Calculated properties

1. In3N2Sb [P3m1]: PBEsol volume per atom 20 Å3/atom
2. CdZn3S3Se [Cm], +0.8% (001) biaxial strain: Stillinger-Weber (force field) volume per atom 22 Å3/atom
3. Be5Zr [P6/mmm]: RPBE volume per atom 11 Å3/atom
4. cubic potassium cadmium trifluoride: PBEsol+D3 volume per atom 17 Å3/atom [measured: KCdF3 (Pnma): volume = 16.13 Å³/atom (diffraction)]
5. B2 CdAg: PBEsol volume per atom 18 Å3/atom [measured: volume = 18.46 Å³/atom (diffraction)]
6. TaNbO5 [Pmn21], +1.5% (001) biaxial strain: PBEsol volume per atom 14 Å3/atom
7. InAl3O6 [Cm], -1.5% (100) biaxial strain: PET-OMat-S (machine-learned potential) volume per atom 11 Å3/atom
8. gold: optB88-vdW volume per atom 18 Å3/atom [measured: volume = 16.96 Å³/atom (diffraction)]
9. LuCdSn [F-43m]: PBEsol volume per atom 26 Å3/atom
10. InGaO3 [R-3], +3.6% (0001) biaxial strain: LDA volume per atom 11 Å3/atom [measured: unstrained InGaO3 (P63/mmc): volume = 11.42 Å³/atom (diffraction)]
11. TiVC [P3m1]: PET-OMat-S (machine-learned potential) volume per atom 12 Å3/atom
12. HgMg4Te5 [I-4]: PET-OMat-S (machine-learned potential) volume per atom 35 Å3/atom
13. ScV2CoH6 [Amm2]: PBE volume per atom 8 Å3/atom
14. cubic perovskite barium lithium fluoride: PBE volume per atom 13 Å3/atom
15. CuPt-ordered GaAlAs2, -4.5% strain applied along the [0001] axis: GFN1-xTB (tight binding) volume per atom 22 Å3/atom
16. Sn2Si3 [Imm2]: PBE volume per atom 26 Å3/atom